At the PET-OMAD-S (machine-learned potential) level, Ga5N4As (space group I-4m2) shows a bulk modulus of 143 GPa.
According to DFT-r2SCAN, Al₅CuMo₂ (space group P4/mmm, #123) has an energy of formation of -0.31 eV/atom.
At the PET-OMat-S (machine-learned potential) level, Mo₄TaW (space group Cmmm, #65) shows a bulk modulus of 250 GPa.
In experiments on O3SiZn (phase not stated), the formation enthalpy is -1262 kJ/mol, or -2.616 eV/atom. According to RPA@r²SCAN, O₃SiZn (space group Amm2, #38) has an energy of formation of -2.44 eV/atom.
At the DFT-PBEsol level, AlGaIn₂Sb₄ (space group I4̄2m, #121) shows a volume of 31.6 Å³/atom.
According to DFT-r2SCAN, Hg₂MgPbSTe₃ (space group P1, #1) has a hole mass (harmonic mean over directions) of 0.917 m_e.
According to DFT-PBEsol, NaLiCuPS4 (space group I-4) (-1.6% biaxial strain in the (001) plane) has a lowest optical phonon at the zone centre (negative if imaginary) of 62.86 cm⁻¹, a mean electronic relative permittivity of 5.723, a long-wavelength refractive index (mean over directions) of 2.392 and a birefringence (extraordinary less ordinary index) of 0.040.
According to DFT-r2SCAN, ordered Hf₀.₅Zr₀.₅Mg₅ (space group C2/m, #12) has a density of states within about 0.4 eV of the Fermi level of 0.601 states/eV per atom, a highest zone-centre vibration of the computed cell of 278.9 cm⁻¹ and an energy of mixing from HfMg5 and ZrMg5 in the Cmmm structure of 0.307 meV/atom.
According to AM05, In₄Ni₂Y (space group I4/mmm, #139) has a volume of 19.0 Å³/atom.
At the DFT-HSE06 level, Ag2ZnPbTe4 (space group I-42m) (at 3 GPa) (remark: without LO-TO splitting) shows a top optical phonon of 198 cm-1.
At the DFT-r2SCAN level, L12 Ni₃Pt (space group Pm3̄m, #221) (under biaxial strain of +1% in the (110) plane) shows a density of states within about 0.2 eV of the Fermi level of 1.152 states/eV per atom, a mean Fermi velocity of 3.027 10⁵ m/s, a spin polarisation near the Fermi level of -72.84 %, a largest spin moment on one atom of 0.896 μB, an energy relative to the unstrained cell of 1.984 meV/atom and a mean in-plane stress, positive in tension of 3.441 GPa.
At the DFT-PBEsol level, L12 NbZn3 (space group Pm-3m) shows a bulk modulus of 143 GPa.
At the optPBE-vdW level, HfMoS₃Te (space group P3m1, #156) (under biaxial strain of +0.8% in the (0001) plane) shows a volume of 22.8 Å³/atom.
According to DFT-HSE06, GaAl3BAs5 (space group R3m) (-0.75% biaxial strain in the (0001) plane) has a calculated smallest direct gap of 0.940 eV, an energy relative to the unstrained cell of 1.323 meV/atom and a mean in-plane stress, positive in tension of -1.354 GPa.
At the DFT-r2SCAN level, Ag₂Au₄BaSrZn₄ (space group C2/m, #12) (at 1.5 GPa) shows a volume of 20.9 Å³/atom.
In experiments on BeO (P63mc), the volume is 6.90 Å³/atom (diffraction). At the SevenNet-0 (machine-learned potential) level, wurtzite BeO shows a volume of 7.0 Å³/atom.
According to PBEsol+DMFT, AlRuTa (space group Cmcm, #63) has a largest lasting moment of a d shell in the paramagnet of 0.045 μB, a largest instantaneous moment of a d shell of 1.488 μB and a mass enhancement of the quasiparticles of 1.051.
According to PBEsol+DMFT, CNbSiZr (space group P6₃mc, #186) has a largest lasting moment of a d shell in the paramagnet of 0.113 μB, a largest instantaneous moment of a d shell of 1.695 μB and a mass enhancement of the quasiparticles of 1.052.
According to PBEsol+DMFT, Ag₈CoCu (space group Cmmm, #65) (remark: not the ground state) has a largest lasting moment of a d shell in the paramagnet of 1.850 μB and a largest instantaneous moment of a d shell of 1.946 μB.
According to DFT-HSE06, NiCu3Mg2 (space group P-3m1) (remark: without LO-TO splitting) has a top optical phonon of 263 cm-1.
According to DD-PBE0+SOC, F₄LaLu₃S₄ (space group Imm2, #44) has a calculated smallest direct gap of 3.475 eV.
At the M11 level, Mg2HgO3 (space group P-6m2) shows a calculated band gap of 5.93 eV.
Measurements on FePt (P4/mmm) find a volume of 13.70 Å³/atom (diffraction). According to DFT-r2SCAN, FePt (space group P4/nmm, #129) (remark: doubtful: it relaxed to a cell whose proportions differ from the given one's by over 8%) has a volume of 13.9 Å³/atom.
According to DFT-PBEsol, AuIn₄Pd₂ (space group C2/m, #12) (strained +1.5% in shear between [010] and [001]) has a mean distance to the nearest neighbour of 2.717 Å, a shortest distance from Au to its first shell of neighbours of 2.760 Å and a longest distance from Au to its first shell of neighbours of 2.868 Å.